First-principles data

With DFT-r2SCAN, we obtain for a C_i center in full-Heusler Co2MnSn a partial atomic volume of a single added C atom of 12.2 Å³ and a ΔM_tot of the cell on adding one C atom of 0.71 μB.
With DFT-r2SCAN, we obtain for half-Heusler ZrIrAs (F-43m) a lowest E_f (antisite pair) of 4.11 eV.
Calculations on OsTi3Zr2 (R-3m, No. 166) with DFT-r2SCAN yield a bulk modulus K of 142 GPa.
With DFT-r2SCAN, we obtain for a L12 Al3Ho(210) slab a surface formation energy of 1.3 J m-2.
With DFT-r2SCAN, we obtain for a PdSmSn(210) slab (Pnma, No. 62) an E_vac − EF of 3.5 eV.
Calculations on a Ge8V11(001) slab (Pnma, No. 62) with DFT-r2SCAN yield an E_vac − EF of 4.1 eV.
Calculations on ordered In0.25Ga0.75Te (P63mc, No. 186) with r²SCAN+rVV10 yield a bulk modulus K of 25 GPa.
Calculations on an AgHg7In32Se24(1-10) slab (P1, No. 1) with r²SCAN+rVV10 yield a surface formation energy of 0.4 J m-2.
With DFT-r2SCAN, we obtain for Ni3Zn (P63/mmc) a net magnetization of 0.4 μ_B/atom.
With the RPA on parting layers (on PBEsol's orbitals, with r²SCAN+rVV10's spacing and relaxation), we obtain for CrIS (Pmmn, No. 59) an E_exf (RPA) of 13.3 meV/Å^2.
Calculations on Sr3Er2O5Br2 (I4/mmm) with DFT-r2SCAN yield a volume of 19 Å³/atom.
Calculations on LaOs35Si36Tb18 (C2, No. 5) with DFT-r2SCAN yield a volume of 17 Å³/atom.
With r²SCAN+rVV10, we obtain for Co3Mn5 (Cmmm, No. 65) a net magnetization of 1.7 μ_B/atom.
With DFT-r2SCAN, we obtain for InY2 (Pnma, No. 62) an E_f of -0.5 eV/atom.
Calculations on BaP2 (P21/c, No. 14) with DFT-r2SCAN yield a net magnetization of 0.0 μ_B/atom.
Calculations on Sr2BiV3O11 (P-1) with r²SCAN+U yield a net magnetization of 0.0 μ_B/atom.
With DFT-r2SCAN, we obtain for a He_i center in Ag2Pt3 (R-3m, No. 166) a single-atom helium binding energy in the host of -3.72 eV, a partial atomic volume of a single added He atom of 9.7 Å³ and a ΔM_tot of the cell on adding one He atom of 0.00 μB.
Calculations on a silver dimolybdate(101) slab (P-1, No. 2) with DFT-r2SCAN yield a surface formation energy of 0.4 J m-2.
With DFT-r2SCAN, we obtain for a BiCu8Ge4Mg4Te15(100) slab (Cm, No. 8) a surface formation energy of 0.3 J m-2.
With DFT-r2SCAN, we obtain for Nb2O3 (C2/c) a net magnetization of 0.0 μ_B/atom.
With r²SCAN, against HSE06's band edges, we obtain for a Zn_i center in zirconium tungstate (P213, No. 198) a depth of the defect's deepest level from the nearer band edge of 1.39 eV.
Calculations on alpha-NaO2V (element: O, face: (1 0 -1)) with r²SCAN+U yield an energy to create one oxygen vacancy on a crystal facet of 5.85 eV.
With DFT-r2SCAN, we obtain for ordered CuIn0.75Al0.25Se2 (P1, No. 1) a volume of 24 Å³/atom.
Calculations on the (110) surface of Hf3Ru4In (Im-3m) with the study of adsorption in HSE06 (starting from r²SCAN's structures) yield an energy of adsorption of CO from the Heyd–Scuseria–Ernzerhof (HSE06) functional of -2.676 eV.
Calculations on Ge2LaRh2 (I4/mmm, No. 139) with DFT-r2SCAN yield a net magnetization of 0.0 μ_B/atom.
With DFT-r2SCAN, we obtain for Ni13Ir3 (Amm2) a calculated band gap Eg of 0.0 eV.
Calculations on GaTe3Zr3 (P21/m, No. 11) with DFT-PBEsol yield an E_f of -0.8 eV/atom.
Calculations on Ta3V7Si6 (Cm) with DFT-r2SCAN yield a density ρ of 8.06 g/cc, an energy relative to competing phases of 33 meV/atom, a cohesive energy of 5.88 eV/atom and a N(EF) of 0.50 per eV per atom.
Calculations on O4TaTl (P2/c, No. 13) with DFT-r2SCAN yield an elongation of the equilibrium crystal shape of 1.33, an ECS flatness of 1.39, an area fraction of the dominant facet family in the Wulff shape of 30 %, a surface energy weighted by Wulff facet area fractions of 0.913 J m-2, a 5 nm particle formation energy of -2.058 eV/atom and a sphericity of the equilibrium crystal shape of 0.90.
With r²SCAN+rVV10, we obtain for the (113) surface of ZrMoAl6 (P4/mmm) an E_vac − EF of 4.2 eV.
Calculations on AsFMgSr (P4/nmm, No. 129) with DFT-r2SCAN yield a net magnetization of 0.0 μ_B/atom.
With DFT-PBEsol, we obtain for CuSb3Ti2 (P-4m2, No. 115) a volume of 19 Å³/atom. As measured, it has a volume of 22.18 Å³/atom (diffraction).